DFT results

ZnYAsO (R3̄m, No. 166), with the lattice vectors of YZnPO; DFT-PBEsol; computed minimum direct band gap: 0.839 eV [experiment: unstrained ZnYAsO (P4/nmm): band gap 1.9 eV (optical)]
KCaI2Br (P1); evGW0@r²SCAN; computed minimum direct band gap: 6.625 eV
chalcopyrite silver aluminium sulfide; TPSSh; computed minimum direct band gap: 2.860 eV [experiment: band gap 3.13 eV (chalcopyrite)]
cobalt phosphosulfide (CoPS) (Pmn2₁, No. 31), +2% [100] uniaxial strain; revTPSS; computed minimum direct band gap: 1.048 eV
Zn₄MgTe₄S (I4̄, No. 82); DFT-r2SCAN; computed minimum direct band gap: 2.015 eV
AlIn₅Sb₆ (P3m1, No. 156); HISS; computed minimum direct band gap: 0.989 eV
Cd₂Ge₂AsP₃ (C2, No. 5); GW (G0W0@HSE06); computed minimum direct band gap: 1.575 eV
iron trialuminide (FeAl₃) (P4₂/mnm, No. 136); DFT-HSE06; computed minimum direct band gap: 1.361 eV
AuCu2PS4 (I-42m); DFT (LDA); computed minimum direct band gap: 1.065 eV
NaCl-type magnesium selenide, biaxially strained by +4.5% in the (110) plane; DFT-HSE06; computed minimum direct band gap: 2.750 eV [experiment: unstrained MgSe (zincblende, F-43m): band gap 4.0 eV]
Al₃As₂Sb (I4̄m2, No. 119), pressurized to 2 GPa; HSEsol; computed minimum direct band gap: 1.913 eV
TaBi₂NaO₆ (R3, No. 146), biaxially strained by +1.5% in the (101̄0) plane; DFT-r2SCAN; computed minimum direct band gap: 3.640 eV
GeInSbSe (P3m1), on the lattice of GeGaSbSe; HSE06+D3(BJ); computed minimum direct band gap: 0.664 eV
HgBeS₂ (Cm, No. 8); N12; computed minimum direct band gap: 1.380 eV
NaGeCl₃ (R3c, No. 161), ε_biax = +2.25% in the (0001) plane, all other strains zero; DFT-PBEsol; computed minimum direct band gap: 3.307 eV
HgCaCl₂ (R3̄m, No. 166), applied [0001]–[112̄0] shear of +1.12%; LC-ωPBE; computed minimum direct band gap: 8.164 eV